PBEsol gives NaAg3HfTe4 (P-43m) a cell volume per atom of 31.1 Å^3/atom.

PBEsol predicts that La3CeCu2O8 (Amm2) (at 2 GPa) has a cell volume per atom of 13.4 Å^3/atom.

PET-OMat-S (machine-learned potential) predicts that Sn2Pt2Mg3 (R-3m) has a cell volume per atom of 19.8 Å^3/atom.

HSE06 gives NiPd2CuSn4 (C2/m) (+2.4% uniaxial strain along [001]) a cell volume per atom of 19.0 Å^3/atom.

r2SCAN+rVV10 predicts that Fe2BeSi (P4/mmm) has a cell volume per atom of 9.5 Å^3/atom.

HISS+SOC gives Zn5Mg3S6Te2 (P3m1) a cell volume per atom of 22.9 Å^3/atom.

HISS predicts that Ni3SrB (Imma) has a cell volume per atom of 14.6 Å^3/atom.

HSE06 gives Ag3SO4F (P-43m) (-1.2% biaxial strain in the (001) plane) a cell volume per atom of 14.2 Å^3/atom.

r²SCAN gives CsCd4Bi3 (P4/mmm) (-1.2% uniaxial strain along [110]) a cell volume per atom of 34.2 Å^3/atom.

LDA predicts that AlScY2O6 (R-3) (+1.6% uniaxial strain along [0001]) has a cell volume per atom of 11.0 Å^3/atom.

MACE-MPA-0 (machine-learned potential) gives Ta8NbV5 (Pm) (-3% uniaxial strain along [100]) a cell volume per atom of 16.4 Å^3/atom.

vdW-DF-C09 gives LiCN (Cc) (at 0.5 GPa) a cell volume per atom of 13.8 Å^3/atom. In experiments on LiCN (Pnma) at ambient pressure, the volume is 17.69 Å³/atom (diffraction).

HSE06+D3 gives Kr (Fm-3m) a cell volume per atom of 54.6 Å^3/atom.

HSE06+D3 predicts that C12H8O2S (C2/c) (at 1.5 GPa) has a cell volume per atom of 9.5 Å^3/atom. As measured, C12H8O2S (C2/c) at ambient pressure has a volume of 10.61 Å³/atom (173 K, diffraction).

optB88-vdW predicts that Ni4BSi (P4/mmm) has a cell volume per atom of 11.1 Å^3/atom.

r²SCAN predicts that SrMg2Hg2 (I4/mmm) (+0.8% biaxial strain in the (100) plane) has a cell volume per atom of 26.4 Å^3/atom.

rVV10 predicts that V2Se3 (C2/m) (-1.6% uniaxial strain along [010]) has a cell volume per atom of 20.0 Å^3/atom.

r2SCAN+rVV10 gives AlTi4N4 (I4/m) a cell volume per atom of 10.2 Å^3/atom.

r²SCAN predicts that Zr4CoN5 (I4/m) (remark: not the ground state) has a cell volume per atom of 11.7 Å^3/atom.

r²SCAN predicts that In2AgCl7 (R-3m) has a cell volume per atom of 24.0 Å^3/atom.

PBEsol predicts that PbMgSe2 (C2/m) has a cell volume per atom of 24.4 Å^3/atom.

PBEsol gives Ga5N2As3 (R3m) a cell volume per atom of 17.9 Å^3/atom.

PBEsol gives NpSn3 (P4/mmm) a cell volume per atom of 23.8 Å^3/atom. As measured, NpSn3 (Pm-3m) has a volume of 24.77 Å³/atom (diffraction).

PET-OMAD-S (machine-learned potential) gives Ga2AgCuSe4 (Aem2) a cell volume per atom of 23.0 Å^3/atom.

PBEsol predicts that IrGe (Pnma) has a cell volume per atom of 15.4 Å^3/atom. Experiment gives IrGe (Pnma) a volume of 15.37 Å³/atom (diffraction).

PBEsol predicts that Sr2MoO5 (C2) has a cell volume per atom of 17.0 Å^3/atom.

MACE-MPA-0+D3(BJ) (machine-learned potential) predicts that In2Cu2S3Te (C2) (at 2 GPa) has a cell volume per atom of 22.4 Å^3/atom.

PBEsol gives t-HfO2 (+1.6% uniaxial strain along [110]) a cell volume per atom of 10.9 Å^3/atom. Experimentally, unstrained HfO2 (P21/c) has a volume of 11.53 Å³/atom (diffraction).

MS2 gives InAu2Zr3 (P4/mmm) (+2% uniaxial strain along [001]) a cell volume per atom of 20.0 Å^3/atom.

PBEsol gives MnNi2In3 (P4/mmm) (at 1.5 GPa) a cell volume per atom of 15.3 Å^3/atom.

r²SCAN predicts that Ni4PtCoW6 (Amm2) has a cell volume per atom of 13.4 Å^3/atom.

r²SCAN gives AuPd3Ta4 (Pm) a cell volume per atom of 16.8 Å^3/atom.